Simulation summary

## Ag4FCl3 [P4/mmm, No. 123], (110) biaxial strain, ε∥ = +1%, ε⊥ = 0
DFT-PBEsol results
calculated VBM–CBM gap: 0.5 eV

## SnZnTe2 [R-3m, No. 166]
PET-OMAD-S (machine-learned potential) results
atomic volume: 26 A^3/atom

## CdHgSe2 [P-4m2, No. 115], at the lattice parameters of ZnHgSe2
PET-OMAD-S (machine-learned potential) results
remark: without LO-TO splitting
highest optical phonon frequency at Γ: 222 1/cm

## Sc2In2GaN5 [R3m, No. 160], under biaxial strain of +0.5% in the (0001) plane
DFT-PBEsol results
atomic volume: 11 A^3/atom

## SnGeSi8 [R3m, No. 160], under biaxial strain of +0.75% in the (0001) plane
GFN1-xTB (tight binding) results
remark: doubtful: the gap is so narrow that the bands may be crossed or inverted
calculated VBM–CBM gap: 0.1 eV

## Mg3Cu3As4 [P-43m]
MACE-MPA-0 (machine-learned potential) results
G_VRH: 20.54 GPa
aggregate Young's modulus Y (VRH): 55.61 GPa
C11: 82.80 GPa
C12: 53.78 GPa
C44: 25.92 GPa

## GeSi5N8 [Pm], -3.6% biaxial strain in the (100) plane
DFT-r2SCAN results
calculated Eg (direct): 5.035 eV

## HgNb2 [P63/mmc, No. 194]
PW91 results
DOS near EF (about ±0.2 eV): 0.635 states/eV per atom

## HfTiVN3 [P3m1]
PW91 results
ΔHf: -1.5 eV per atom

## Li2TaPO6 [R3, No. 146]
SevenNet-0 (machine-learned potential) results
remark: without LO-TO splitting
highest optical phonon frequency at Γ: 938 1/cm

## smithsonite (zinc carbonate) [R-3c, No. 167], (0001) biaxial strain, ε∥ = +1.5%, ε⊥ = 0
DFT-PBEsol results
effective mass of electrons: 0.64 m₀

## tin dioxide [P21, No. 4]
MACE-MPA-0 (machine-learned potential) results
remark: doubtful: it relaxed to a cell whose proportions differ from the given one's by over 8%
atomic volume: 23 A^3/atom
expt.: SnO2 (P42/mnm): volume = 11.92 Å³/atom (diffraction)

## MnCoGa2 [Fm-3m, No. 225]
DFT-PBE results
magnetic moment per atom: 0.9 μB/atom
expt.: saturation moment per atom = 0.335 μB (5 K, magnetometry)

## HfZrN2 [P-6m2, No. 187]
PET-OMat-S (machine-learned potential) results
G_VRH: 140.5 GPa
aggregate Young's modulus Y (VRH): 352.1 GPa
C11: 451.0 GPa
C12: 143.8 GPa
C13: 116.7 GPa
C33: 479.0 GPa

## ZnPbSe2 [P4mm, No. 99], under 2 GPa pressure
rVV10 results
atomic volume: 25 A^3/atom

## CoRuAl2 [P4/mmm, No. 123]
DFT-PBE results
C13: 131.1 GPa
C33: 319.5 GPa
C44: 123.1 GPa
Poisson's ratio from the Hill-averaged bulk and shear moduli: 0.255
polycrystalline P-wave velocity: 6.909 km/s
polycrystalline transverse sound velocity: 3.963 km/s